DFT results

Formula	Symmetry	Case	Theory	Remark	Result	lab value
ferroelectric LiTaO₃	-	-	AM05	-	mean atomic volume 11 Å3/atom	volume = 10.57 Å³/atom (293 K, diffraction)
BePbAs2	R3m	-	DFT-LDA	doubtful	bulk modulus 63 GPa	-
tetragonal Ru₂Co₃Ni₃ intermetallic	P4mm, No. 99	-	DFT (r2SCAN)	-	DOS near EF (about ±0.2 eV) 0.847 states/eV per atom; spin polarisation in the vicinity of the Fermi level -31.54 %; maximum local spin moment 1.839 Bohr magnetons	-
rhombohedral CoNi₂Cu intermetallic	R3m, No. 160	-	EAM (force field)	-	bulk modulus 162 GPa	-
hexagonal GeZnSSe	P6̄m2, No. 187	-	rev-vdW-DF2	-	E_form -0.4 eV per atom	-
trigonal magnesium manganese telluride (MgMnTe₂)	P3̄m1, No. 164	-	PET-OMat-S (machine-learned potential)	not the ground state	E_form -0.5 eV per atom	-
tetragonal MnFeNi₆ intermetallic	P4/mmm, No. 123	biaxially strained by +1% in the (100) plane	DFT (PBEsol)	-	c 7.073 angstrom; ρ 8.890 g cm⁻³; average nearest-neighbor distance 2.459 angstrom; minimum first-shell coordination distance d_min of Fe 2.453 angstrom; longest Fe bond length in the first coordination shell 2.481 angstrom; out-of-plane strain normal to (100) -1.130 %	-
rhombohedral silver scandium bromide (AgScBr₄)	R3̄m, No. 166	-	PBE+D3(BJ)	-	E_form -1.1 eV per atom	-